Simulation summary

We ran HSE06+D3 on C28H16N2 [#15] (at a pressure of 3 GPa) and found that its average volume per atom is 8.8 Å³ per atom. Experiment gives C28H16N2 (C2/c) at ambient pressure a volume of 10.38 Å³/atom (190 K, diffraction).

We ran r2SCAN on Pd5Au4 [#12] and found that its average volume per atom is 16.1 Å³ per atom.